Task: estimate the r2SCAN result for BaPt (P6_3/mmc).
Answer: volume per atom 30.5 Å3/atom
Measurements on it find a volume of 30.01 Å³/atom (293 K, diffraction).

Q: What does r2SCAN give for LiNb7O12 (P2_1/c)?
A: The compression modulus is 154 GPa.

Q: What does r2SCAN+rVV10 give for the (11-21) face of KCu2Au3 (P6/mmm)?
A: The workfunction is 3.93 eV.

Q: What does r2SCAN+U give for Ba2NiNbO6 (R3m)?
A: The first-step weight loss due to O2 release is 1.5 %.

Q: What does r2SCAN give for LaSi2N3Cl2 (R32)?
A: The calculated smallest direct gap is 3.67 eV.

Q: What does B3LYP give for Ca15Sn16RuO48 (R3)?
A: The formation energy is -2.29 eV atom⁻¹.

Task: estimate the r2SCAN+rVV10 result for Vac_Te^{×} in Na3Sr2GaAs2Te2 (Ibam) (in the tellurium-rich limit).
Answer: formation energy E_f 4.11 eV

Q: What does r2SCAN+U give for SrVSi2O6 (C2/c)?
A: The magnetization M is 0.00 Bohr magnetons per atom.

Task: estimate the r2SCAN result for Sc9Sn2N8 (P-3m1).
Answer: formation energy -1.88 eV atom⁻¹

Task: estimate the HSE06 with spin-orbit coupling where it matters, at 300 K result for Mg3Be8Al6Ge2N16 (C2/m).
Answer: conduction-band DOS effective mass from HSE06 0.37 m_0

Q: What does r2SCAN+rVV10 give for MnTaO2N (Cc)?
A: The compression modulus is 191 GPa.

Q: What does r2SCAN give for MoPd25Sn6 (Pm-3m)?
A: The volume per atom is 15.7 Å3/atom.